First-principles data

According to PBEsol, cubic ordered Al$_{0.75}$In$_{0.25}$P in P$\bar{4}$3m ([001] axis strained uniaxially by -0.5%) has a calculated band-gap energy of 1.60 eV. At the PBE0@PBE level, tetragonal MgSn$_{2}$O$_{3}$ in P4/nmm ((001) biaxial strain, ε = -2.25%) shows a calculated band-gap energy of 2.21 eV. At the HSE06 level, a 2D slab of GaIn$_{3}$Te$_{2}$Se$_{2}$ (-2% in-plane uniaxial strain perpendicular to the shortest lattice vector) shows a calculated band-gap energy of 2.11 eV. At the PBEsol0 level, tetragonal AgReO$_{4}$ (silver perrhenate) in I4$_{1}$/a shows a calculated band-gap energy of 4.65 eV. At the HSE06@PBE level, In3GaP4 in P-43m shows a calculated band-gap energy of 1.33 eV. In experiments on In0.75Ga0.25P (P63mc), the band gap is 1.6 eV (nanostructure, 10 K, photoluminescence assigned to band-to-band emission). At the PBE level, rhombohedral ordered In$_{0.4}$Al$_{0.6}$Sb in R3m shows a calculated band-gap energy of 0.39 eV. At the LDA level, Ba2ScNbO6 in P4/mmm shows a calculated band-gap energy of 0.54 eV. According to PBE, trigonal Mn$_{3}$CdSe$_{4}$ in P3m1 ((0001) biaxial strain, ε = +2.4%) has a calculated band-gap energy of 0.21 eV. At the PBEsol level, monoclinic Mo$_{5}$Nb$_{2}$Ti in Cm ((001) biaxial strain, ε = -2.4%) shows a calculated band-gap energy of 0.00 eV. According to HSEsol, trigonal ordered In$_{0.5}$Ga$_{0.5}$N in P3m1 has a calculated band-gap energy of 1.36 eV. Experiment gives In0.5Ga0.5N (alloy, wurtzite, P63mc) a band gap of 1.75 eV (film, 295 K, optical absorption). According to r2SCAN+D3(BJ), monoclinic Pt$_{2}$S$_{2}$SeTe in C2/m ([010] axis strained uniaxially by -1%) (remark: doubtful: the gap is so narrow that the bands may be crossed or inverted) has a calculated band-gap energy of 0.11 eV. According to PBEsol, rhombohedral Al$_{3}$Ga$_{2}$P$_{4}$As in R3m has a calculated band-gap energy of 1.25 eV. At the GW (G0W0@PBE) level, cubic AlN (aluminum nitride) in F$\bar{4}$3m (ε$_{biax}$ = +1.6% in the (001) plane, all other strains zero) shows a calculated band-gap energy of 4.50 eV. Experimentally, unstrained AlN (zinc blende, F-43m) has a band gap of 5.34 eV (indirect). According to PBEsol, monoclinic AlGaYN$_{3}$ in Cm ([001] axis strained uniaxially by -1.5%) has a calculated band-gap energy of 2.23 eV. According to HSE06@PBE, monoclinic SnGeSeTe in Pm ([010] axis strained uniaxially by -0.8%) has a calculated band-gap energy of 0.62 eV. According to HSE06@PBE, Ge2As2Te5 in P-3m1 (-2% biaxial strain in the (0001) plane) has a calculated band-gap energy of 0.36 eV.